First-principles data

| Crystal | Symmetry | Case | Method | Remark | Result | lab value |
|---|---|---|---|---|---|---|
| tetragonal NbCo2Pt | P4/mmm | neutral antisite Nb on the Pt sublattice (Nb(Pt)), 32-atom host supercell, chemical potentials taken from the elemental phases | BEEF-vdW | doubtful: it includes the strain energy of another functional's geometry | formation enthalpy 1.8 eV | - |
| (110)-oriented cubic MnIrCoAl surface | F-43m | d_slab = 6.2 Å | r2SCAN meta-GGA | - | DOS near EF (about ±0.2 eV) 0.667 states/eV per atom; spin polarization near the Fermi level -4.22 %; maximum local spin moment 3.870 μB | - |
| tetragonal In9SnBi2 | P4/mmm | neutral antisite Sn on the Bi sublattice (Sn(Bi)), 24-atom host supercell, chemical potentials taken from the elemental phases | PET-OMAD-S (machine-learned potential) | - | formation enthalpy 0.1 eV | - |
| Au5Sn | R32 | - | DFT (PBEsol) | - | DOS near EF (about ±0.4 eV) 0.285 states/eV per atom | - |
| (010)-oriented monoclinic In3BAs2Sb2 surface | Cm | d_slab = 4.2 Å | HISS+SOC | - | calculated direct band gap 2.140 eV | - |
| Y2Sc3In2N7 | I4mm | C substituting for N (next to 1 In and 5 Sc), 7.14% C | r2SCAN meta-GGA | doubtful | total spin magnetic moment of the cell 0.400 μB; maximum local spin moment 0.086 μB | - |
| rhombohedral NaAlPb2O6 | R3 | - | SevenNet-0 (machine-learned potential) | - | Voigt–Reuss–Hill shear modulus 47.75 GPa; aggregate Young's modulus Y (VRH) 122.1 GPa; elastic constant C11 171.7 GPa; elastic constant C12 78.85 GPa; elastic constant C13 48.36 GPa; elastic constant C33 142.1 GPa | - |
| Y4AsTe3 | I4/mmm | (100) surface, 12.0 Å film | HSE06 hybrid DFT | - | calculated band gap 0.0 eV | - |
| Mg2ZnSSe2 | Cmc21 | - | r2SCAN meta-GGA | - | formation energy -1.3 eV per atom | - |
| rhombohedral Pd2AgCuIn | R3m | - | DFT (PBEsol) | - | volume 16 Å^3/atom | - |
| 6R-tantalum disulphide | - | C substitutional on S (C(S)) (site 3 of 4), sublattice concentration 1/16 | r2SCAN+D3(BJ) | - | substitutional energy 3.3 eV | - |
| monoclinic MgCd5Hg2Te8 | Pm | neutral Te vacancy (V(Te)) (site 1 of 8), 32-site supercell | r2SCAN meta-GGA | - | mean outward NN displacement Δr around the defect 0.218 angstrom; maximum host-atom displacement 0.493 angstrom | - |
| benitoite-type BaSi4O9 | - | Te substitutional on Si (Te(Si)) (6-fold site), sublattice concentration 1/8 | r2SCAN meta-GGA | - | lattice parameter a 6.681 angstrom; lattice parameter c 9.777 angstrom; average distance from the dopant site to its 6 nearest neighbors 2.150 angstrom; lattice volume change on a per-atom basis 9.786 % | - |
| Co2PtNi3Al6 | - | slab model of the (100) surface, thickness ≈ 12 Å, indexed as {102} in the underlying tetragonal cell, Ir substituted for the outermost Co | HSE12 | - | magnetization M 0.1 Bohr magnetons per atom | - |
| Ca5MgTe5S | Cm | - | HSE06 hybrid DFT | doubtful: it includes the strain energy of another functional's geometry | formation energy -1.7 eV per atom | - |
| alpha-MoO3 | Pnma | Au substituting for Mo, 12.5% Au | HSE06 hybrid DFT | - | calculated largest Eg near the Fermi energy 1.803 eV; calculated E_LUMO − E_HOMO 1.803 eV; total spin magnetic moment of the cell 1 μB; maximum local spin moment 0.877 μB | undoped MoO3 (orthorhombic layered, Pnma): band gap 3.0 eV |
| tetragonal trizinc diphosphide | - | Bi substitutional on P (Bi(P)) (site 1 of 3), sublattice concentration 1/16 | r2SCAN meta-GGA | - | lattice parameter a 8.096 angstrom; lattice parameter c 11.42 angstrom; average distance from the dopant site to its 4 nearest neighbors 2.628 angstrom; lattice volume change on a per-atom basis 2.377 % | - |
| tetragonal Zr2TiGeO8 | I-4 | Sb substitutional on Ge (Sb(Ge)), sublattice concentration 1/4 | HSE06 hybrid DFT | - | substitutional energy 3.4 eV | - |
| hexagonal zinc thioindate | P-3m1 | As substitutional on S (As(S)) (site 1 of 4), sublattice concentration 1/24 | r2SCAN+D3(BJ) | - | calculated E_LUMO − E_HOMO 0.000 eV | - |
| orthorhombic RbKAuSb | Amm2 | - | GW (G₀W₀@r2SCAN) | - | calculated largest Eg near the Fermi energy 1.620 eV; calculated E_LUMO − E_HOMO 1.620 eV | - |
| Ti3Sb | Pm-3m | (111) surface, 4.7 Å film | r2SCAN meta-GGA | - | E_vac − EF 4.1 eV | - |
| (11-20)-oriented rhombohedral CaCu3 surface | R-3m | d_slab = 4.1 Å | r2SCAN meta-GGA | doubtful | DOS near EF (about ±0.2 eV) 0.342 states/eV per atom | - |
| triclinic Bi3Sb9Se10Cl2Te6 | P1 | far configuration | r2SCAN+D3(BJ) | - | closest separation of the Cl atom pair 7.965 angstrom | - |
| hexagonal Pt3In | P63/mmc | neutral In vacancy (V(In)), 24-site supercell | r2SCAN meta-GGA | - | mean outward NN displacement Δr around the defect -0.051 angstrom; maximum host-atom displacement 0.074 angstrom | - |